| Formula | Space group | Case | measured | Functional | Remark | Result |
|---|---|---|---|---|---|---|
| AlGa2PAs2 | No. 156 | ε_biax = +1.5% in the (11-20) plane | - | r2SCAN | - | lowest optical phonon at the zone centre (negative if imaginary) 61.56 cm⁻¹ |
| Co2IrPd2Si5 | P4mm | - | - | MACE-MPA-0 (machine-learned potential) | doubtful: it relaxed to a cell whose proportions differ from the given one's by over 8% | volume 13 Å³/atom |
| tungsten arsenide (WAs) | No. 109 | - | - | SCAN | - | energy of formation 0.2 eV/atom |
| vanadium ruthenium silicide (VRuSi) | No. 216 | - | - | rSCAN | - | energy of formation -0.3 eV/atom |
| Ga3In3N4Sb2 | No. 156 | - | - | rVV10 | - | lattice constant a 3.309 Å; lattice constant c 23.75 Å; density 6.293 g/cm³; mean distance to the nearest neighbour 2.277 Å |
| W4Se3Te5 | No. 156 | - | - | rev-vdW-DF2 | - | energy of formation -0.2 eV/atom |
| ZnHgSeTe | No. 3 | ε_biax = +1.5% in the (001) plane | - | PBEsol | - | volume 25 Å³/atom |
| B2NAs | P3m1 | - | - | LDA | - | energy of formation -0.1 eV/atom |
| manganese lead chloride (MnPbCl6) | No. 146 | - | - | rev-vdW-DF2 | - | net moment 0.4 μB/atom |
| MnGeO3 (manganese metagermanate) | No. 161 | - | - | PBEsol+U | not the ground state | net moment 1.0 μB/atom |
| rock salt indium nitride | No. 225 | - | InN (P63mc): density = 6.9 g/cm³ | PBEsol | - | density 8.510 g/cm³; lattice constant a 4.650 Å |
| HfTiO4 (hafnium titanate) | No. 119 | +1.5% [110]/[001] shear strain | HfTiO4 (orthorhombic, Pbcn): refractive index = 2.08 (film, at 550 nm, as deposited, XPS Hf:Ti 0.48:0.52) | PBE | doubtful: the cells may differ in a second way, such as a distortion that only some of them made, so their differences needn't come from the stated change | lowest optical phonon at the zone centre (negative if imaginary) 85.72 cm⁻¹; mean electronic relative permittivity 5.122; long-wavelength refractive index (mean over directions) 2.263 |
| W | Im-3m | - | C44 = 160 GPa (bcc), Poisson's ratio = 0.27 (298 K, typical handbook value, wrought metal), longitudinal speed of sound = 5410 m/s (polycrystal, drawn), transverse speed of sound = 2887 m/s (293 K, annealed), Debye temperature = 310 K (3-layer polytype, calorimetric, fitted where Cm = half of 3R) | PBEsol | - | elastic constant C44 151.0 GPa; Poisson's ratio (Hill average) 0.293; longitudinal speed of sound in a polycrystal 5.243 km/s; transverse speed of sound in a polycrystal 2.838 km/s; elastic Debye temperature 376.9 K |
| lithium gallium aluminum oxide (Li2GaAlO4) | No. 7 | ε_biax = +2% in the (001) plane | - | MACE-MPA-0+D3(BJ) (machine-learned potential) | - | volume 11 Å³/atom |
| A15 Cr3Ge | - | -3% [110] uniaxial strain | - | PBEsol | - | density of states within about 0.2 eV of the Fermi level 0.734 states/eV per atom; energy relative to the unstrained cell 12.42 meV/atom; uniaxial stress, positive in tension -11.59 GPa |
| cubic calcium stannate | - | - | volume = 10.97 Å³/atom (diffraction) | PBE | - | volume 13 Å³/atom |